Simulation summary

| compound | space group | system | theory | remark | result | measured |
|---|---|---|---|---|---|---|
| Y2Te3 | Fddd | - | hybrid DFT (HSE06) | - | calculated lowest direct bandgap 1.274 eV | - |
| Ge | - | - | DFT (LDA) | - | DOS within ~0.2 eV of EF 0.019 states/eV per atom | - |
| Ti6Ga2As | P-62m, #189 | - | OFR2 | - | ΔEf -0.59 eV/atom | - |
| Ag2ZnGeS4 | I-42m, #121 | - | MACE-MPA-0 (machine-learned potential) | without LO-TO splitting | maximum zone-center phonon frequency (no LO-TO splitting) 330 cm^-1 | - |
| GaTaO4 | F-43m | on the lattice of GaVO4 | hybrid DFT (HSE06) | - | calculated energy gap 6.62 eV | unstrained GaTaO4 (P2/c): band gap = 4.61 eV (powder, diffuse reflectance) |
| Ir10CoNi | I4/mmm | - | PBEsol+SOC | doubtful: it includes the strain energy of another functional's geometry | ΔH_mix relative to Ir5Ni (P4/mmm) and Ir5Co (P4/mmm) 6.178 meV/atom | - |
| LaCoRh | Imma, #74 | fixed LaIrRh cell | DFT (r2SCAN) | - | mean nearest-neighbour distance 2.865 Å; mean distance d_avg of the 6 nearest atoms from the Co site 2.712 Å | - |
| HfZrMoCo | P4mm, #99 | - | DFT (r2SCAN) | - | ΔEf -0.16 eV/atom | - |
| Al3P2As | C222 | - | TASK | - | directional harmonic mean hole mass ⟨1/mh*⟩⁻¹ 0.362 m_e | - |
| MgNb2Si2 | P4/mbm | - | DFT (r2SCAN) | - | basal-plane resistivity due to electron-phonon scattering at 300 K 54.02 μΩ-cm; ρph(300 K) along c 17.16 μΩ-cm; e-ph coupling constant 0.374; 300 K electron mean free path 5.897 nm | - |
| BaNiPF | P4/nmm, #129 | - | MACE-MPA-0 (machine-learned potential) | doubtful: it relaxed to a cell whose proportions differ from the given one's by over 8% | C44 72.52 GPa; Poisson's ratio (Voigt–Reuss–Hill average) 0.240; longitudinal sound velocity vl (polycrystalline) 5.646 km s⁻¹; polycrystalline transverse sound velocity 3.301 km s⁻¹; Debye temperature derived from elastic moduli 405.6 K | - |
| SnZnSe2 | P63mc | - | r2SCAN+rVV10 | - | CBM effective mass 0.39 m_e | - |
| MgSnN2 | I-42d, #122 | - | PET-MAD-S 1.6 (machine-learned potential) | - | Hill-averaged shear modulus GH 67.19 GPa; modulus of elasticity (Hill average) 172.1 GPa; C11 175.7 GPa; C12 101.8 GPa; C13 109.9 GPa; C33 183.8 GPa | - |
| solid hydrogen peroxide (HO) | P41212, #92 | 8 GPa | HSE06+D3 | - | a-axis lattice constant 3.729 Å; cell parameter along the c axis 7.233 Å; theoretical density 2.246 g/cm³; mean nearest-neighbour distance 0.999 Å; minimum first-shell distance around H 0.999 Å; d_max from H to its first coordination shell 0.999 Å | HO (P41212) at ambient pressure: a = 4.004, c = 7.832 Å (single crystal, 110 K, neutron diffraction); HO (solid, P41212) at ambient pressure: density = 1.6436 g/cm³ (273 K) |
| ScNb2Mo | Immm | - | vdW-DF3-opt1 | - | DOS within ~0.2 eV of EF 1.313 states/eV per atom; mean carrier speed at the Fermi energy 3.515 10⁵ m/s | - |
| AuCu3Hg4 | P4/mmm, #123 | - | r2SCAN+SOC | - | ΔEf 0.13 eV/atom | - |
| HgMoO4 | C2/c, #15 | -2.4% biaxial strain parallel to (100) | DFT (r2SCAN) | - | strain perpendicular to the (100) plane 1.763 % | - |
| zircon-type LuVO4 | I41/amd, #141 | +2% strain along [110], no Poisson relaxation | DFT (r2SCAN) | - | strain-induced change in total energy 2.921 meV/atom; stress along the uniaxial loading direction (positive for tension) 3.598 GPa | - |
| columbite TiO2 | - | - | DFT-PBEsol | without LO-TO splitting | maximum zone-center phonon frequency (no LO-TO splitting) 806 cm^-1 | TiO2 (rutile, P42/mnm): highest zone-centre phonon = 24.78 THz (B2g mode, Raman scattering) |
| Cs2NaMoF6 | Fm-3m, #225 | - | Hartree-Fock | - | minimum optical phonon frequency ω_min at the Γ point (imaginary modes negative) 73.91 cm^-1 | - |
| BeCu2BrCl3 | Cm, #8 | -1.6% biaxial strain parallel to (010) | hybrid DFT (HSE06) | without LO-TO splitting | maximum zone-center phonon frequency (no LO-TO splitting) 551 cm^-1 | - |
| NiCu | C2/m, #12 | - | hybrid DFT (HSE06) | - | DOS within ~0.4 eV of EF 0.514 states/eV per atom | - |
| ScRhGa | P-6m2, #187 | - | DFT (r2SCAN) | - | DOS within ~0.2 eV of EF 0.578 states/eV per atom; mean carrier speed at the Fermi energy 4.867 10⁵ m/s; isotropically averaged Drude plasma energy 4.898 eV; ħω_p,ab 5.615 eV; intraband plasma energy for polarisation parallel to the c axis 2.983 eV; orientation-averaged ρλ product 11.58 10⁻¹⁶ Ω m² | - |
| kesterite Cu2ZnGeTe4 | - | - | DFT (LDA) | without LO-TO splitting | maximum zone-center phonon frequency (no LO-TO splitting) 214 cm^-1 | - |